{"formula": "Hf3ZrS6Se2", "sg": "Cm", "case": "+2.4% biaxial strain in the (100) plane", "xc": "PBE0@PBE", "calculated band gap [eV]": 2.24}
{"formula": "BaPbZr2O6", "sg": "P4/mmm", "case": "-4.5% uniaxial strain along [110]", "xc": "LDA", "calculated band gap [eV]": 2.90}
{"formula": "FeSi-type osmium monosilicide", "sg": "#198", "experiment": "band gap = 0.34 eV (cubic FeSi type, 300 K)", "xc": "SCAN", "calculated band gap [eV]": 0.64}
{"formula": "Ge7Si3", "sg": "#160", "case": "+3% uniaxial strain along [0001]", "xc": "HSE06", "calculated band gap [eV]": 0.74}
{"formula": "matlockite-type neodymium oxychloride", "experiment": "NdOCl (P4/nmm): band gap = 4.57 eV (nanostructure)", "xc": "MS2", "calculated band gap [eV]": 0.00}
{"formula": "TiHfPb2O6", "sg": "#38", "xc": "HSE03", "calculated band gap [eV]": 3.62}
{"formula": "CsLiPb2Cl6", "sg": "P4/mmm", "xc": "HSE06@PBE", "calculated band gap [eV]": 2.96}
{"formula": "GaBNP", "sg": "#187", "case": "on the lattice of AlBNP", "xc": "PBE+D3", "calculated band gap [eV]": 0.36}
{"formula": "VPBr", "sg": "#187", "xc": "LDA", "calculated band gap [eV]": 0.00}
{"formula": "WNi", "sg": "P4/mmm", "xc": "LDA", "calculated band gap [eV]": 0.00}
{"formula": "rutile tin dioxide", "sg": "#136", "experiment": "band gap = 3.5 eV (rutile)", "xc": "PBE0", "calculated band gap [eV]": 3.74}
{"formula": "NaBiS2 (sodium bismuth sulfide)", "sg": "#166", "case": "at 4.5 GPa", "experiment": "NaBiS2 (alloy, Fm-3m): band gap = 1.4 eV (nanostructure, optical absorption)", "xc": "GW (G0W0 from PBE)", "calculated band gap [eV]": 2.13}